Calculated properties

DFT-LDA predicts that rock-salt NaCl (space group Fm-3m) (+2% uniaxial strain along [001]) (remark: doubtful; without LO-TO splitting) has a top zone-centre optical mode of 204 cm-1. Experimentally, NaCl (Fm-3m) has a highest zone-centre phonon of 164 cm⁻¹ (film, far-infrared transmission).
HSE06@PBE predicts that tetragonal SrHfO3 (space group I4/mcm) (+0.75% uniaxial strain along [100]) has a calculated direct gap E_g,dir of 5.834 eV. In the lab, SrHfO3 (Pnma) shows a band gap of 6.1 eV (film, spectroscopic ellipsometry).
PET-OMat-S (machine-learned potential) gives YFeSi (space group P4/nmm, No. 129) an average volume per atom of 17.7 Å³ per atom.
PET-OMat-S (machine-learned potential) predicts that TiMn6Al3As3 (space group P-6m2, No. 187) has a ΔH_f of -0.31 eV per atom.
GGA-PBEsol gives rock-salt CrN (space group Fm-3m) (remark: not the ground state) a c11 of 410.7 GPa, a c12 of 107.7 GPa, a c44 of 63.26 GPa, an isotropic Poisson ratio (VRH) of 0.311, a longitudinal sound speed in the polycrystalline material of 7.161 km s⁻¹ and a polycrystalline shear wave velocity of 3.754 km s⁻¹. In experiments on CrN (Fm-3m), the C11 is 540 GPa (film, X-ray diffraction strain analysis of a polycrystalline coating) and the Poisson's ratio is 0.22 (film).
GGA-PBE gives Mn2SeTe (space group P2/m, No. 10) (-1.5% strain applied along the [001] axis) a largest atomic spin magnetic moment of 4.050 Bohr magnetons, a strain energy of 1.945 meV per atom and a uniaxial normal stress (compression negative) of -1.680 GPa.
GGA-PBE predicts that α-WO3 (space group P4/nmm, No. 129) (+2% strain applied along the [110] axis) (remark: without LO-TO splitting) has a top zone-centre optical mode of 985 cm-1.
GGA-PBE predicts that Sc4In3N7 (space group R-3m, No. 166) (R-3m chemical order, 14% hetero-pairs) has an electron band mass of 0.37 m_e.